Experimentally, unstrained In (fct, I4/mmm) has an electron–phonon coupling constant of 0.834 (tunnelling spectroscopy). When body-centered tetragonal In (uniaxial ε_[100] = +2.4%, ε_⊥ = 0) is calculated with PBEsol, the electron-phonon coupling constant λ is 1.053 and the electrons' mean free path at 300 K is 8.196 nm.
Experimentally, Rh (Fm-3m) has a shear modulus of 154.2 GPa (single crystal, Voigt average of elastic constants measured at room temperature), a Young's modulus of 379 GPa (293 K, low reliability), a C11 of 413 GPa (fcc, 300 K), a C12 of 194 GPa (fcc, 300 K) and a C44 of 184 GPa (single crystal). We ran PBEsol on Rh (space group Fm-3m) and found that its density of states within about 0.4 eV of the Fermi level is 1.349 states/eV per atom, its shear modulus (Hill average) is 174.2 GPa, its Young's modulus (Hill average) is 437.0 GPa, its elastic constant C11 is 472.1 GPa, its elastic constant C12 is 208.5 GPa and its elastic constant C44 is 209.9 GPa.
Measurements on GaSb (F-43m) find a C11 of 88.39 GPa (single crystal, 298 K) and a C12 of 40.4 GPa (ZnS type, single crystal, adiabatic). We ran PBEsol on zincblende GaSb and found that its elastic constant C11 is 78.58 GPa and its elastic constant C12 is 36.27 GPa.
When Zn2STe (space group R3m) (uniaxial ε_[0001] = -1.5%, ε_⊥ = 0) is calculated with LDA, the hole mass (harmonic mean over directions) is 0.202 m_e, the energy relative to the unstrained cell is 2.004 meV/atom and the uniaxial stress, positive in tension is -1.862 GPa.
Experimentally, GaP (F-43m) has an electron mass of 0.25 m_e (n-type, cyclotron mass, B along [100], pulsed-field cyclotron resonance). We ran MS2 on zincblende GaP (space group F-43m) (at 2 gigapascals) and found that its electron effective mass is 0.33 m_e.
Experimentally, YB2 (P6/mmm) has a volume of 11.98 Å³/atom (diffraction). We ran PBEsol on AlB2-type YB2 and found that its volume is 11.8 Å³/atom.
As measured, NaF (rock-salt, Fm-3m) at ambient pressure has a band gap of 12.0 eV (approximate). When rocksalt NaF (at 3 gigapascals) is calculated with GW (G₀W₀@PBEsol), the calculated smallest direct gap is 10.99 eV.
We ran PBE0@PBE on PbCdSe2 (space group P-4m2) and found that its calculated smallest direct gap is 2.326 eV.
We ran PBEsol on D019 AlTi3 (at 1.5 gigapascals) and found that its lowest optical phonon at the zone centre (negative if imaginary) is 143.0 cm⁻¹.
When sphalerite-type CdTe ((001)-plane biaxial strain: +3%, cell clamped out of plane) is calculated with Stillinger-Weber (force field), the energy relative to the unstrained cell is 11.87 meV/atom and the mean in-plane stress, positive in tension is 1.748 GPa.
When InBP2 (space group P3m1) is calculated with PET-OMAD-S (machine-learned potential), the volume is 17.6 Å³/atom.
When Al2BAs3 (space group I-4m2) (-0.5% biaxial strain in the (110) plane) is calculated with PBEsol, the lowest optical phonon at the zone centre (negative if imaginary) is 78.72 cm⁻¹, the mean lattice thermal conductivity at 300 K is 38.27 W/(m K), the lattice thermal conductivity across the c axis at 300 K is 44.75 W/(m K) and the mean lattice thermal conductivity at 300 K with a single isotope of each element is 38.65 W/(m K).